Computed values

| Compound | Space group | Case | Method | Remark | Result | experiment |
|---|---|---|---|---|---|---|
| (110)-oriented rock-salt TiN surface | - | 7.5 Å film | DFT (PBEsol) | - | near-Fermi-level density of states (DOS, window half-width ≈ 0.2 eV) 0.488 states/eV per atom | - |
| (001)-oriented β-RuP4 surface | P-1 | 18.6 Å film | HSE06@PBE | - | calculated smallest direct gap 1.176 eV | bulk RuP4 (h, triclinic, P-1): band gap = 0.64 eV (powder, 400 to 550 K, thermal gap, twice the resistivity activation energy, resistivity vs temperature) |
| δ′-NbN | - | neutral vacant Nb site, 36-atom cell, N-rich | r2SCAN+rVV10 | doubtful: it includes the strain energy of another functional's geometry | ΔEf -0.5 eV | - |
| (11-20)-oriented SiGe surface | P3m1 | 5.9 Å film, hydrogen-capped | DFT (PBEsol) | - | ionisation energy 4.7 eV | - |
| rock-salt AlN | - | - | r2SCAN meta-GGA | - | average volume per atom 8 Å³ per atom | AlN (P63mc): volume = 10.43 Å³/atom (diffraction) |
| (110)-oriented GeNiSi surface | F-43m | 9.9 Å film | DFT (PBE) | - | near-Fermi-level density of states (DOS, window half-width ≈ 0.2 eV) 0.353 states/eV per atom | - |
| Ag-Cu compound AgCu | P4/nmm | (001) face, 7.2 Å film | r2SCAN meta-GGA | - | surface formation energy 1.0 J/m^2 | - |
| MoCo2B4 | Immm | (001) surface, 12.3 Å film | r2SCAN meta-GGA | - | work function 5.1 eV | - |
| vanadium tungsten carbide (V2WC3) | P-62c | - | PET-OMat-S (machine-learned potential) | - | average volume per atom 10 Å³ per atom | - |
| CrBr3 | R-3 | sheet, 1 layer | DFT-LDA | - | ionisation energy 6.4 eV | - |
| TaSi3Ge4 | P-43m | Al incorporated on the Si sublattice, 16.7% Al | DFT-LDA | doubtful | near-Fermi-level density of states (DOS, window half-width ≈ 0.4 eV) 0.255 states/eV per atom | - |
| ZrGe | Pnma | (100) surface, 10.5 Å film | DFT (PBEsol) | - | nearest-neighbor distance averaged over all atoms 2.653 Å; film thickness (nucleus to nucleus) 8.801 Å; minimum distance between any two atoms 2.592 Å | - |
| gallium yttrium aluminum nitride (Ga2YAl2N5) | Cm | - | r2SCAN meta-GGA | - | calculated VBM–CBM gap 1.1 eV | - |
| SnSSe | Imma | neutral Sn-on-Se antisite defect, 24-atom cell, from the pure elements | r2SCAN+rVV10 | doubtful: it includes the strain energy of another functional's geometry | ΔEf 1.5 eV | - |
| Hf-Zr-In compound HfZrIn2 | P21/m | (010) face, 4.1 Å film | DFT-LDA | - | calculated VBM–CBM gap 0.0 eV | - |
| (11-20)-oriented 2H-AlCuO2 surface | - | 5.8 Å film | DFT (PBE) | - | nearest-neighbor distance averaged over all atoms 1.828 Å; film thickness (nucleus to nucleus) 4.500 Å; minimum distance between any two atoms 1.780 Å | - |